## CuSiO3 (space group Pmma), -0.8% biaxial strain in the (001) plane
PET-OMat-S+D3(BJ) (machine-learned potential) results
remark: not the ground state
energy relative to the unstrained cell: 0.758 meV/atom
mean in-plane stress, positive in tension: -1.316 GPa

## BaSrLaFeO6 (space group F-43m)
DFT (PBEsol) results
remark: not the ground state
largest spin moment on one atom: 2.388 μB

## KC2N2I (space group C2/m), +2% uniaxial strain along [010], other dimensions held
GLLB-SC results
theoretical smallest direct gap: 7.234 eV

## Cu2GeSe3 (space group Cm)
DFT (PBEsol) results
formation energy: -0.17 eV/atom
measured: Cu2GeSe3 (Cc): formation enthalpy = -170 kJ/mol (at 298 K, by electromotive force measurements)

## TaPtSi (space group Pnma)
r2SCAN meta-GGA results
formation energy: -0.75 eV/atom

## CaHgGa6 (space group P4/mmm), at 5 GPa
r2SCAN meta-GGA results
volume: 19.3 Å³/atom

## LuIrAl (space group P-62m)
r2SCAN meta-GGA results
formation energy: -1.02 eV/atom

## NiAgSn6 (space group P3)
DFT (PBEsol) results
density of states within about 0.4 eV of the Fermi level: 0.443 states/eV per atom
highest zone-centre vibration of the computed cell: 234.4 cm⁻¹
energy relative to the R-3 order: 10.66 meV/atom

## RuZn7 (space group Fm-3m), +1% uniaxial strain along [001]
r2SCAN meta-GGA results
density: 8.404 g/cm³
mean distance to the nearest neighbour: 2.680 Å
shortest distance from Ru to its first shell of neighbours: 2.680 Å
longest distance from Ru to its first shell of neighbours: 2.698 Å
mean transverse strain: -0.348 %

## MoCo5 (space group Cmmm)
mBEEF results
net magnetic moment: 1.19 μB/atom

## SrCaTi4O10 (space group P1)
HSE12 results
theoretical smallest direct gap: 5.268 eV

## Mn2RhAuSb2 (space group P-4m2)
MACE-MPA-0 (machine-learned potential) results
elastic constant C44: 29.56 GPa
Poisson's ratio (Hill average): 0.380
longitudinal speed of sound in a polycrystal: 3.813 km/s
transverse speed of sound in a polycrystal: 1.675 km/s
elastic Debye temperature: 205.3 K

## YLuC3N6 (space group Cm)
HSE06+BSE results
remark: doubtful
binding energy of the lowest direct exciton: 0.798 eV
energy of the lowest bright exciton: 3.038 eV

## ZrNi2Ge (space group P6_3/mmc), +2.4% biaxial strain in the (0001) plane
r²SCAN+rVV10 results
density of states within about 0.2 eV of the Fermi level: 0.634 states/eV per atom

## ScW5 (space group C2/m)
MACE-MPA-0 (machine-learned potential) results
shear modulus (Hill average): 105.3 GPa
Young's modulus (Hill average): 279.7 GPa
Poisson's ratio (Hill average): 0.329
longitudinal speed of sound in a polycrystal: 5.072 km/s
transverse speed of sound in a polycrystal: 2.563 km/s
elastic Debye temperature: 335.0 K

## β-TeO2 (space group Pbca), at 8 GPa
DD-r²SCANH results
theoretical smallest direct gap: 3.731 eV
measured: TeO2 (Pbca) at ambient pressure: optical gap = 3.7 eV (optical absorption)